C4H10Al3FNO13P3 (P-1): calculated and measured properties

Volume
- calculated, r2SCAN+rVV10: 10.66 Å³/atom
- lab: 10.92 Å³/atom (293 K, diffraction)